With Meep, on r2SCAN, we obtain for fcc La in Fm-3m a wire-grid polarizer extinction ratio at 193 nm of -0.8 dB and a wire-grid polarizer transmittance at 193 nm of 20 %. Calculations on CuV2O6 in P-1 with r2SCAN+U, with HSE06's ε∞ yield an ε_s of 11.6. Calculations on Ti8Al in I4/mmm with r²SCAN (remark: the magnetic order is undecided) yield a largest atom-resolved magnetic moment of 0.40 μ_B, a magnetisation μ_0M of 0.00 T, a magnitude of the spin polarization at the Fermi level of 0.00 % and an energy of the lowest non-ferromagnetic order relative to the ferromagnetic state of -1 meV per magnetic atom. With r²SCAN, we obtain for Ir3Pt in R-3m a bandwidth of hyperbolic dispersion of 0.00 eV, a C* value in CIELAB colour space of 1, a lightness in CIE L*a*b* colour space of 90, an a* (redness/greenness) of 0.00, a colour coordinate b* of 1 and a minimum ħω_p over polarizations of 7.25 eV. With PBEsol, we obtain for BeHgSn2As4 in I-42m (temperature: 300) a four-phonon scattering fraction for heat-carrying phonons at 300 K (BTE, PBEsol) of 17.7 % and a PBEsol BTE phonon MFP at 50% thermal conductivity accumulation at 300 K of 100.9 nm. Calculations on Pt2GaSb in P-6m2 with r2SCAN+rVV10 yield a formation enthalpy of -0.54 eV atom⁻¹. Calculations on a (101) slab of Zr4Ga5 in I4/mmm with r²SCAN yield an E_surf of 1.64 J/m². Calculations on tetragonal NbRu with r2SCAN, from the Fermi surface yield an average plasma frequency ω_p of 6.58 eV. With r²SCAN, we obtain for a (221) slab of YPd4As2 in P4_2/mnm an E_surf of 1.15 J/m². Calculations on In2Si2O7 in P2_1/c with HSE06 yield a theoretical smallest direct gap of 4.75 eV and a theoretical band-gap energy (incl. SOC) of 4.66 eV. With PBEsol, we obtain for PrRe4Si2 in Cmmm (remark: 4f moments left out) a magnetic moment per atom of 0.00 μB per atom. Calculations on Y6WO12 in R-3 with r²SCAN yield a cell volume per atom of 13.5 Å³/atom. Experiment gives it a volume of 13.48 Å³/atom (diffraction). Calculations on MnInAlS4 in I-4 with HSE06 yield a theoretical smallest direct gap of 3.28 eV. Calculations on a (001) slab of Ca2LaFe2GaO8 in Pm with r²SCAN yield an E_surf of 1.20 J/m². Calculations on SrSiO3 in P-1 with r²SCAN yield a calculated density of 3.84 g/cc, an energy relative to competing phases of 16 meV per atom and an energy of cohesion of 6.25 eV atom⁻¹. As measured, SrSiO3 (monoclinic, C2/c) has a density of 3.65 g/cm³. Calculations on a (11-3) slab of double perovskite Sr2GdRuO6 with r²SCAN yield an E_surf of 1.20 J/m².